r²SCAN gives GaBiSeO6 (P312, No. 149) (cell parameters taken from BiGaTeO6) a hole effective mass (harmonic mean over directions) of 0.611 m₀, a shear modulus (VRH average) of 60.97 GPa, an E_VRH of 155.7 GPa, a second-order elastic constant C11 of 232.5 GPa, a second-order elastic constant C12 of 97.85 GPa and a second-order elastic constant C13 of 61.44 GPa.
vdW-DF2 gives Pb7Se3Te4 (R-3m) (+1.6% uniaxial strain along [0001]) a hole effective mass (harmonic mean over directions) of 0.131 m₀.
r²SCAN+D3(BJ) predicts that C3H3N7S3 (P-1, No. 2) (remark: doubtful) has a hole effective mass (harmonic mean over directions) of 4.862 m₀.
PBEsol predicts that CdMg7S6Se2 (P3m1) has a hole effective mass (harmonic mean over directions) of 0.631 m₀.
LDA predicts that Cu2MgSiSe4 (I-42m, No. 121) has a hole effective mass (harmonic mean over directions) of 0.320 m₀.
LDA gives Pb4CdS5 (I4/mmm, No. 139) a hole effective mass (harmonic mean over directions) of 0.181 m₀.
In the lab, GaCuTe2 (I-42d) shows a hole mass of 0.65 m_e (powder, doped, 300 K, density-of-states mass from measured Seebeck and Hall data). r²SCAN gives chalcopyrite GaCuTe2 (I-42d, No. 122) a hole effective mass (harmonic mean over directions) of 0.171 m₀.
HLE16 predicts that ZnCdNa2F6 (Fm-3m, No. 225) (remark: doubtful) has a hole effective mass (harmonic mean over directions) of 1.309 m₀.
rVV10 gives CSe2 (Pa-3, No. 205) (at a pressure of 1.5 GPa) a hole effective mass (harmonic mean over directions) of 0.845 m₀.
r²SCAN+D3(BJ) gives WMo3S6Se2 (Imm2) (at 1 GPa) a hole effective mass (harmonic mean over directions) of 0.719 m₀.
r²SCAN predicts that SnZrPb2O6 (Pmm2, No. 25) ((001)-plane biaxial strain: +2%, cell clamped out of plane) (remark: doubtful) has a hole effective mass (harmonic mean over directions) of 1.721 m₀.
SCAN predicts that Ga2Ba3O6 (I4/mmm, No. 139) (at a pressure of 10 GPa) has a hole effective mass (harmonic mean over directions) of 1.178 m₀.
PBEsol gives wolframite TaInO4 (P2/c, No. 13) (-3% axial strain along [100] at fixed cross-section) (remark: doubtful) a hole effective mass (harmonic mean over directions) of 2.033 m₀.
PBEsol+D3(BJ) predicts that SnCdO3 (R32, No. 155) (cell parameters taken from ZnSnO3) has a hole effective mass (harmonic mean over directions) of 1.258 m₀.
GLLB-SC gives TlGaF6 (R-3) (+3% biaxial strain in the (0001) plane, other dimensions held) (remark: doubtful) a hole effective mass (harmonic mean over directions) of 2.230 m₀.
r²SCAN gives Zn4Pb3CdSe8 (P3m1, No. 156) a hole effective mass (harmonic mean over directions) of 0.453 m₀.
r²SCAN+D3(BJ) gives SiH8 (I-4m2) (at 1 GPa) a hole effective mass (harmonic mean over directions) of 2.164 m₀.
HSE06 predicts that RaSb2O6 (P-31m, No. 162) (remark: doubtful) has a hole effective mass (harmonic mean over directions) of 1.665 m₀.
PBEsol gives HgSrBa2O4 (P2/m, No. 10) (remark: doubtful) a hole effective mass (harmonic mean over directions) of 0.913 m₀.
r²SCAN predicts that Sr2CdZnO2S2 (P3m1) has a hole effective mass (harmonic mean over directions) of 0.623 m₀, a shear modulus (VRH average) of 29.69 GPa, an E_VRH of 77.59 GPa, a second-order elastic constant C11 of 111.6 GPa and a second-order elastic constant C12 of 51.32 GPa.
GLLB-SC predicts that CBrAs (R3m, No. 160) (under biaxial strain of -1.5% in the (0001) plane) has a hole effective mass (harmonic mean over directions) of 1.436 m₀.
r²SCAN+rVV10 predicts that GeBi2Te4 (R-3m, No. 166) (ε_[11-20] = -2.4%, uniaxial) has a hole effective mass (harmonic mean over directions) of 0.174 m₀, a strain-induced change in total energy of 3.652 meV/atom and a σ (uniaxial, tension positive) of -1.496 GPa.
TPSS gives In4HgP4Se (R3m, No. 160) a hole effective mass (harmonic mean over directions) of 0.115 m₀.
LDA gives Ta2Na2Se3S (P3m1, No. 156) a hole effective mass (harmonic mean over directions) of 0.677 m₀.
mBEEF gives InLaSr2Te4 (P2/m, No. 10) a hole effective mass (harmonic mean over directions) of 0.449 m₀.
AM05 predicts that SnNaScS4 (Imma, No. 74) has a hole effective mass (harmonic mean over directions) of 1.001 m₀.
r²SCAN+D3(BJ) predicts that Cu2MgF12 (P-4m2, No. 115) (at a pressure of 1 GPa) has a hole effective mass (harmonic mean over directions) of 1.843 m₀.
LDA predicts that Al8P5As3 (Amm2) has a hole effective mass (harmonic mean over directions) of 0.314 m₀.
LDA predicts that bromoform (CHBr3) (P63) (at 4 GPa) (remark: doubtful) has a hole effective mass (harmonic mean over directions) of 1.532 m₀.
r²SCAN predicts that SnIn2SrO6 (R-3, No. 148) (under biaxial strain of -0.5% in the (0001) plane) (remark: doubtful) has a hole effective mass (harmonic mean over directions) of 2.349 m₀.
LDA predicts that HfNa2Cs2S4 (C222, No. 21) has a hole effective mass (harmonic mean over directions) of 1.855 m₀.
r²SCAN predicts that CuScSe2 (R-3m, No. 166) has a hole effective mass (harmonic mean over directions) of 0.399 m₀, a second-order elastic constant C11 of 72.38 GPa, a second-order elastic constant C12 of 27.27 GPa, a second-order elastic constant C13 of 45.71 GPa and a second-order elastic constant C33 of 200.9 GPa.